DFT results

* NbCrO4 (Cmmm), no spin: r²SCAN (remark: doubtful) density of states within about 0.4 eV of the Fermi energy 1.019 states/eV per atom
* IrPd3La2Ge4 (P4mm): WC density of states within about 0.2 eV of the Fermi energy 0.595 states/eV per atom
* AgLiP2S6 (C2), -1.5% biaxial strain in the (010) plane: PBE (remark: doubtful) hole eff. mass (directional harmonic avg.) 0.972 m0
* trigonal Te: PBEsol+D3 mean atomic volume 31 A^3/atom; vs experiment: volume 33.94 Å³/atom (diffraction)
* In3B3N4P2 (P3m1): rev-vdW-DF2 density of states within about 0.4 eV of the Fermi energy 0.288 states/eV per atom
* MoZrS4 (P-6m2): PBE+D3(BJ) ΔH_f -1.2 eV atom⁻¹
* RuCoSi2 (P4/mmm): PBEsol calculated density 7.808 g/cm³, average nearest-neighbor distance 2.439 Å, cell length a 2.882 Å, cell parameter along the c axis 5.536 Å, average distance from the Ru site to its 14 nearest neighbors 2.656 Å
* TiSiC2 (P3m1): PET-OMat-S (machine-learned potential) ΔH_f 0.3 eV atom⁻¹
* CaMg2SrH8 (P-3m1): PET-OMat-S (machine-learned potential) ΔH_f -0.2 eV atom⁻¹
* Nb2SrBaO6 (Fm-3m): LDA density of states within about 0.2 eV of the Fermi energy 0.239 states/eV per atom
* HgCdS2 (P3m1): PBEsol mean atomic volume 25 A^3/atom
* PbGeSSe (Pmn21): HSE06 (remark: doubtful: the step to a band edge, which was taken from another method's bands, may not hold here) theoretical electronic band gap 0.6 eV
* Pb4Pt (P4/nbm), -0.75% biaxial strain in the (100) plane: EAM (force field) total energy per atom referenced to zero strain 0.281 meV per atom, mean in-plane normal stress in the tension-positive convention -0.204 GPa
* Na2H8AsPO10 (Pm), at 3 GPa: PBEsol mean atomic volume 9 A^3/atom
* Co2Ni2GeSi3 (Pm): PW91 mean atomic volume 12 A^3/atom
* CdNa2Ge (F-43m): r2SCAN+SOC Poisson's ratio (Hill) 0.267, longitudinal wave speed c_L in a polycrystal 3.675 km s⁻¹, isotropic aggregate V_S 2.072 km s⁻¹, elastic Debye temperature θ_D 248.8 K
* SnGeSi4N8 (Pm), +1.6% biaxial strain in the (001) plane: PBE (remark: doubtful) total energy per atom referenced to zero strain 5.794 meV per atom
* Ta2O5 (Pmm2), +3% biaxial strain in the (001) plane, other dimensions held: PBEsol average nearest-neighbor distance 1.965 Å, minimum first-shell coordination distance d_min of Ta 1.929 Å, maximum first-shell bond length around tantalum 2.582 Å
* ZrAl2SrO6 (P4/mmm): PBEsol theoretical smallest direct gap 2.318 eV
* hcp Pt (P63/mmc), +3% biaxial strain in the (0001) plane: PBEsol (remark: without LO-TO splitting) highest optical phonon frequency at Γ 184 cm-1
* Co4SiGe3 (R3), +1% biaxial strain in the (0001) plane: PBEsol mean atomic volume 12 A^3/atom
* Sn5Si3 (P-43m), on the lattice of Sn5Ge3: LDA G_H 36.00 GPa, E_Hill 86.54 GPa, single-crystal elastic constant C11 84.66 GPa, single-crystal elastic constant C12 30.26 GPa, single-crystal elastic constant C44 43.43 GPa, Poisson's ratio (Hill) 0.202
* ZnMgO2 (R-3m), +1.5% uniaxial strain along [11-20]: r²SCAN static ε_r 17
* wurtzite InN (P63mc): PBE (remark: doubtful) single-crystal elastic constant C44 46.58 GPa, Poisson's ratio (Hill) 0.312, empirically predicted hardness H_V 7.933 GPa, longitudinal wave speed c_L in a polycrystal 5.362 km s⁻¹, isotropic aggregate V_S 2.802 km s⁻¹, elastic Debye temperature θ_D 370.5 K; vs experiment: nanoindentation hardness 8.8 GPa (295 K, nanoindentation on the basal faces), Debye temperature 660 K (298 K); InN (P63mc): C44 55 GPa (film, grazing-incidence inelastic x-ray scattering)